{"formula": "CaLa2Se4", "sg": "I-42d", "case": "I_{Se} defect, 1 of 16 replaced", "xc": "DFT-r2SCAN", "energy of substitution [eV]": 1.9}
{"formula": "In4PAs2Sb", "sg": "I-42m", "case": "(100) slab, 12.3 Å slab", "xc": "r2SCAN+D3(BJ)", "remark": "doubtful", "electron work function [eV]": 4.6}
{"formula": "titanium monoaluminide", "sg": "Pmma", "case": "(010) slab, 13.5 Å slab", "experiment": "bulk TiAl (P4/mmm): band gap 0 eV (metallic, no gap)", "xc": "DFT-r2SCAN", "computed energy band gap [eV]": 0.0}
{"formula": "Sc6PdSi2", "sg": "P-62m", "xc": "DFT-r2SCAN", "density of states within about 0.2 eV of the Fermi energy [states/eV per atom]": 1.430}
{"formula": "A15 Mo3Sn", "case": "Pb_{Sn} defect, 1 of 8 replaced", "xc": "DFT-r2SCAN", "energy of substitution [eV]": 1.4}
{"formula": "Pb3SnSeTe3", "sg": "Pmm2", "case": "Te_{i}^× defect, pure-element reservoirs, 32-atom supercell", "xc": "DFT-HSE06", "remark": "doubtful: it includes the strain energy of another functional's geometry", "formation energy [eV]": 1.3}
{"formula": "ordered inverse spinel dimagnesium titanate", "case": "Au_{Mg} defect (4-fold site), 1 of 8 replaced", "xc": "DFT-HSE06", "energy of substitution [eV]": 7.8}
{"formula": "Nb4VRu", "sg": "P4/mmm", "case": "Pd substituting for Ru, 1 in 4", "xc": "DFT-PBEsol", "density of states within about 0.4 eV of the Fermi energy [states/eV per atom]": 0.970}
{"formula": "K2NaLiTe2", "sg": "P-4m2", "case": "Na_{i}^× defect, 24-site supercell", "xc": "DFT-r2SCAN", "greatest distance moved by any host atom [angstrom]": 0.381}
{"formula": "AgCrTe2", "sg": "R-3m", "case": "(10-10) slab, 4.5 Å slab", "xc": "MS1", "remark": "doubtful: it includes the strain energy of another functional's geometry", "surface energy per unit area [J/m2]": 0.5}
{"formula": "CsYSnCl6", "sg": "P312", "case": "(11-20) slab, 3.6 Å slab", "xc": "DFT (LDA)", "EA [eV]": 3.6}
{"formula": "Y2Pd2In", "sg": "P4/mbm", "case": "Cd_{Pd} defect, 1 of 12 replaced", "xc": "DFT-HSE06", "density of states within about 0.4 eV of the Fermi energy [states/eV per atom]": 0.465}